Formula, Space group, Theory, Remark, Highest Γ-point phonon frequency [cm⁻¹], expt.
wurtzite zinc(II) oxide, -, DFT (PBE), without LO-TO splitting, 509, "highest zone-centre phonon 551.7 cm⁻¹ (single crystal, 10 K, inelastic neutron scattering)"
chalcopyrite copper iron sulfide, -, revTPSS, without LO-TO splitting, 363, -
B3 aluminum antimonide, -, vdW-DF3-opt2, without LO-TO splitting, 308, highest zone-centre phonon 319 cm⁻¹ (infrared reststrahlen reflectivity)
B2 thallous chloride, -, revTPSS, without LO-TO splitting, 60, zone-centre TO phonon 63 cm⁻¹ (infrared reflectivity oscillator fit)
hausmannite (trimanganese tetroxide), -, B3LYP, without LO-TO splitting, 658, "highest zone-centre phonon 660 cm⁻¹ (tetragonal spinel, single crystal, 300 K, Raman scattering)"
t-sodium thiophosphate, -, rVV10, without LO-TO splitting, 524, "highest zone-centre phonon 570 cm⁻¹ (powder, 100 K, Raman)"
hübnerite (manganese(II) tungstate), -, DFT (LDA), without LO-TO splitting, 768, "highest zone-centre phonon 885 cm⁻¹ (wolframite, 298 K, highest Raman-active mode, Ag; infrared modes not listed, Raman spectroscopy)"
B1 sodium iodide, -, RPBE, without LO-TO splitting, 85, "NaI (Fm-3m): highest zone-centre phonon 115 cm⁻¹ (film, far-infrared transmission)"
B2 cesium bromide, -, r2SCAN+D4, without LO-TO splitting, 72, highest zone-centre phonon 76.39 cm⁻¹ (measured phonon dispersion)
fluorite calcium fluoride, -, B3LYP, without LO-TO splitting, 316, "highest zone-centre phonon 323 cm⁻¹ (fluorite, single crystal, 300 K, Raman spectroscopy)"
orthorhombic yttrium orthoferrite, -, DFT (r2SCAN), without LO-TO splitting, 626, -
stannite CCoTS, -, "r2SCAN, harmonic", without LO-TO splitting, 343, -
FePS3 (iron phosphorus trisulfide), "C2/m, No. 12", r2SCAN+rVV10, without LO-TO splitting, 571, "highest zone-centre phonon 579 cm⁻¹ (single crystal, 295 K, Raman)"
GdFeO3 (gadolinium orthoferrite), "Pnma, No. 62", B3LYP, without LO-TO splitting, 632, "highest zone-centre phonon 640.5 cm⁻¹ (powder, 80 K, Raman)"
brucite magnesium dihydroxide, -, RPBE, it relaxed far from the starting structure; without LO-TO splitting, 3792, "highest zone-centre phonon 3698 cm⁻¹ (brucite, A2u O-H stretching mode, IR-active)"
xenotime terbium orthophosphate, -, revTPSS, without LO-TO splitting, 1033, "highest zone-centre phonon 1048 cm⁻¹ (295 K, micro-Raman)"
Sc3CrO6, "R-3, No. 148", BEEF-vdW, without LO-TO splitting, 655, -
TmPO4, I41/amd, DFT (LDA), without LO-TO splitting, 1076, "highest zone-centre phonon 1061 cm⁻¹ (295 K, micro-Raman)"
Nb2CAs MAX phase, -, DFT (PBE), without LO-TO splitting, 601, -
GdFeO3-type YTiO3, -, DFT (LDA), without LO-TO splitting, 589, "highest zone-centre phonon 650 cm⁻¹ (single crystal, 80 K, polarized Raman scattering)"
rock-salt cadmium(II) oxide, -, vdW-DF3-opt2, without LO-TO splitting, 253, "highest zone-centre phonon 262 cm⁻¹ (rocksalt, infrared measurements)"
pyrochlore lanthanum hafnium oxide, -, vdW-DF2, without LO-TO splitting, 715, "highest zone-centre phonon 755 cm⁻¹ (pyrochlore, powder, highest Raman-active mode, F2g, Raman spectroscopy)"
Mg3Al2Si3O12 garnet, -, "r2SCAN, harmonic", without LO-TO splitting, 1068, -
scheelite-type barium tungstate, -, HSE06+D3, without LO-TO splitting, 967, "highest zone-centre phonon 926 cm⁻¹ (scheelite, single crystal, 300 K, Raman scattering)"